W$_2$Mo (No. 69) (-1.5% [100] uniaxial strain) was studied in PBE, where its longest W bond length in the first coordination shell equals 2.751 Å and its average Poisson strain equals 0.416 %.
Mg$_2$CdZnO$_4$ (No. 123) (+2% [110] uniaxial strain) was studied in LDA (remark: doubtful: the gap is so narrow that the bands may be crossed or inverted), where its theoretical energy gap equals 0.11 eV.
Within RPBE, perovskite strontium molybdenum trioxide (No. 221) (remark: doubtful: it includes the strain energy of another functional's geometry) is found to have a ΔH$_f$ of -2.22 eV atom⁻¹. When SrMoO3 (Pm-3m) is measured, the formation enthalpy is -1280 kJ/mol.
zincblende SnGe was studied in WC, where its average volume per atom equals 28.7 Å³ per atom.
ScGaZnO$_4$ (No. 160) was studied in GW (G0W0 from PBE), where its theoretical minimum direct band gap equals 4.245 eV.
ZnSnPAs (No. 24) (+0.75% [001] uniaxial strain) was studied in PBEsol, where its E$_{strain}$ equals 0.255 meV/atom and its uniaxial stress (tension positive) equals 0.512 GPa.
Within PBEsol, TiNbMoSi6 (P2) is found to have a minimum distance from Nb to its nearest neighbors of 2.588 Å and a longest Nb bond length in the first coordination shell of 2.749 Å.
Within B3LYP, LaN$_3$O$_6$ (No. 160) (-3.6% biaxial strain in (0001), no Poisson relaxation) is found to have a theoretical energy gap of 4.44 eV.
K$_2$Br$_3$ (No. 167) (at 8 GPa) was studied in PBEsol, where its lattice parameter a equals 8.124 Å, its c-axis lattice parameter equals 13.25 Å, its ρ equals 4.183 g/cm3, its avg. NN distance r$_{NN}$ equals 2.898 Å, its minimum distance from Br to its nearest neighbors equals 2.954 Å and its longest Br bond length in the first coordination shell equals 2.974 Å.
Within PBE, IrPt$_3$Si$_4$ (No. 6) (+2.4% biaxial strain in (010), no Poisson relaxation) is found to have a theoretical energy gap of 0.00 eV.
Hf2ZrTiO8 (Pmm2) (at 3 GPa) was studied in r2SCAN, where its longest Ti bond length in the first coordination shell equals 1.965 Å and its volume strain ε$_V$ equals -1.647 %.
Within PBE+D3(BJ), Ga$_4$Te$_2$SeS (No. 156) is found to have a theoretical minimum direct band gap of 0.519 eV.
GeSi5C5Sn (R3) (+1% biaxial strain in the (0001) plane) was studied in PET-OMAD-S (machine-learned potential), where its E$_{strain}$ equals 3.291 meV/atom and its half-trace of the in-plane stress tensor (compression negative) equals 4.196 GPa.
In$_2$SiGeO$_7$ (No. 8) was studied in AM05 (remark: doubtful), where its harmonic mean of the directional hole effective masses equals 2.334 m_e.
Pb$_2$STe (No. 166) was studied in PET-OMat-S (machine-learned potential), where its ΔH$_f$ equals -0.46 eV atom⁻¹.
Within PBE, AuGaPAs (No. 6) is found to have a mean Au-site bond distance (CN = 4) of 2.492 Å.
In2BSb3 (P-3m1) (-1% biaxial strain in the (11-20) plane) was studied in r2SCAN, where its mean density of states in a window of roughly ±0.2 eV centred on E$_F$ equals 0.420 states/eV per atom and its half-trace of the in-plane stress tensor (compression negative) equals -0.920 GPa.
Within LDA, LiLa$_4$AuO$_8$ (No. 65) is found to have an average volume per atom of 13.2 Å³ per atom. Experiment gives it a volume of 14.80 Å³/atom (diffraction).
Within PET-OMAD-S (machine-learned potential), CdZnSe2 (P3m1) is found to have a lowest zone-centre optic mode frequency (negative when imaginary) of 41.15 cm^-1.
Ga$_3$Al$_3$NP$_5$ (No. 25) was studied in PET-OMAD-S (machine-learned potential), where its ΔH$_f$ equals -0.41 eV atom⁻¹.
Within PET-OMat-S (machine-learned potential), MgZnSe$_2$ (No. 186) is found to have an average volume per atom of 25.3 Å³ per atom.
tetragonal BaTiO3 (P4mm) was studied in PBEsol, where its theoretical energy gap equals 1.82 eV. When it is measured, the band gap is 3.2 eV.
Within AM05, Sr2ZrHfO6 (Amm2) is found to have an average volume per atom of 14.0 Å³ per atom.
Within r2SCAN, CsInOS (No. 25) is found to have a theoretical energy gap of 0.63 eV.